| Crystal | Symmetry | System | Method | Remark | Highest optical phonon frequency at Γ [1/cm] | experimental value |
|---|---|---|---|---|---|---|
| Zn3Pt2Nb | P4/mmm, No. 123 | - | PET-OMat-S (machine-learned potential) | without LO-TO splitting | 215 | - |
| Zn3CdS3Se | R3m, No. 160 | - | Stillinger-Weber (force field) | without LO-TO splitting | 449 | - |
| KLuO2 | R-3m | - | DFT-HSE06 | without LO-TO splitting | 501 | - |
| BaAg2TiF8 | P2/m | at 4 GPa | DFT-r2SCAN | without LO-TO splitting | 603 | - |
| In2O3 | P31c, No. 159 | - | DFT-r2SCAN | without LO-TO splitting | 653 | In2O3 (Ia-3): highest zone-centre phonon 636 cm⁻¹ (at 10 K, by Raman spectroscopy, on a single crystal) |
| PtCu2Ti | P4mm, No. 99 | - | DFT-PBEsol | without LO-TO splitting | 251 | - |
| PtTe2 | P-3m1, No. 164 | - | SevenNet-l3i5 (machine-learned potential) | without LO-TO splitting | 136 | - |
| CoPtF6 | R-3 | +0.8% biaxial strain in the (10-10) plane | DFT-PBEsol | without LO-TO splitting | 543 | - |